DFT results

* chalcopyrite AgGaS2 (I-42d): PET-OMAD-S (machine-learned potential) mean atomic volume 21.0 Å³/atom [expt.: volume 21.15 Å³/atom (diffraction)]
* Ti2CoNiSi2 (Pmn21), (100) surface, 3.7 Å film: PBE average nearest-neighbour interatomic distance 2.328 Å, slab thickness d between the centres of the outermost atoms 2.357 Å, shortest interatomic distance 2.248 Å
* GaAlN2 (C222), Cd substituting for Al, under -1.5% of biaxial strain in the (110) plane ({100} on the underlying cubic axes), 1 in 8: PBEsol (remark: doubtful: the moment doesn't fit the electron count, so bands are partly filled on this k-mesh) calculated maximum bandgap in the neighbourhood of the Fermi energy 2.188 eV, calculated HOMO-LUMO energy gap ΔEHL 0.000 eV
* wurtzite BeTe (P6₃mc), (11-20)-oriented surface, 12.0 Å slab: PBEsol calculated minimum vertical band gap 2.197 eV [expt.: bulk BeTe (zinc blende, F-43m): smallest direct gap 4.1 eV (300 K, optical reflection)]
* Pd3Pt2NiGe3 (Pm): WC (remark: doubtful: it includes the strain energy of another functional's geometry) formation enthalpy -0.44 eV per atom
* rhombohedral ordered AlP₀.₆Sb₀.₄ (R3m), (11-20)-oriented surface, 8.2 Å slab: PBE calculated minimum vertical band gap 1.149 eV
* rhombohedral WSTe (R3m), 2D sheet, 2-layer slab: PBE+D3(BJ) (remark: doubtful) ionization energy 5.70 eV
* periclase (MgO), neutral Mg vacancy (V_Mg), 54-atom supercell: PBEsol+D3(BJ) net μ_spin per cell 1.908 Bohr magnetons, largest local spin magnetic moment μ_spin 0.156 Bohr magnetons
* monoclinic ordered W₀.₇₅Mo₀.₂₅Se₀.₇₅Te₁.₂₅ (Pm), Se-site As (As_Se) (site 1 of 3), sublattice concentration 1/6: PBE+D3(BJ) DOS within ~0.4 eV of EF 0.321 states/eV per atom
* monoclinic Pt₂AgCu₄Al₃ (Cm), (010)-oriented surface, 6.3 Å slab: PBEsol E_vac − EF 4.44 eV
* hexagonal Pt₂Si₃ (P6₃/mmc), (0001)-oriented surface, 6.1 Å slab: PBEsol calculated band-gap energy 0.00 eV
* rhombohedral Y₂O₃ (R-3c), neutral Li interstitial (Liᵢ), 30-atom supercell: r2SCAN net μ_spin per cell 1 Bohr magnetons, largest local spin magnetic moment μ_spin 0.078 Bohr magnetons
* orthorhombic Mo₂WO₉ (Cmmm): PBEsol (remark: doubtful: the cell and its end members may not have kept one structure) formation energy referenced to the P6/mmm phases of WO₃ and MoO₃ 0.970 meV atom⁻¹
* monoclinic YAlScGaN₄ (Cm): PBE mean atomic volume 12.0 Å³/atom
* Sc2GaAl3N6 (Cm): PBE conduction-band effective mass 0.78 m0
* trigonal Ba₃Zr₂TiO₉ (P-3m1): PBE K0 153 GPa
* SnSeS, (110)-oriented film, slab thickness ca. 8 Å, Miller indices {100} referred to the underlying cubic lattice: PBEsol+D3(BJ) ionization energy 5.82 eV
* Ca9SnGe2O3 (P-3m1): PBE calculated band-gap energy 0.00 eV
* orthorhombic TaRe (Cmmm), (100)-oriented surface, 7.9 Å slab: PBE (remark: doubtful: it includes the strain energy of another functional's geometry) surface formation energy 3.46 J/m2
* orthorhombic VPd₃Ni₂Ge₃ (Amm2): SevenNet-l3i5 (machine-learned potential) (remark: doubtful: it relaxed to a cell whose proportions differ from the given one's by over 8%) GH 36.31 GPa, Hill-averaged Young's modulus 101.6 GPa, max. Γ phonon freq. (computed cell) 279.7 1/cm, Poisson's ratio (Hill) 0.399, polycrystalline P-wave velocity 4.857 km/s, polycrystalline transverse sound velocity 1.992 km/s
* hexagonal Ni₆PGa₂ (P-62m): r2SCAN DOS within ~0.4 eV of EF 0.460 states/eV per atom
* monoclinic ordered In₀.₅Al₀.₁₂₅Ga₀.₃₇₅S₀.₃₇₅Se₀.₆₂₅ (Pm): PBE+D3(BJ) mean separation ⟨d⟩ between gallium and its 4 closest neighbors 2.493 Å, mean separation ⟨d⟩ between aluminum and its 4 closest neighbors 2.459 Å
* TiNiSi4 (R-3m): PBEsol calculated band-gap energy 0.00 eV
* rhombohedral GaBSb₂ (R3m): PBE a-axis length 4.050 Å, unit-cell parameter c 20.22 Å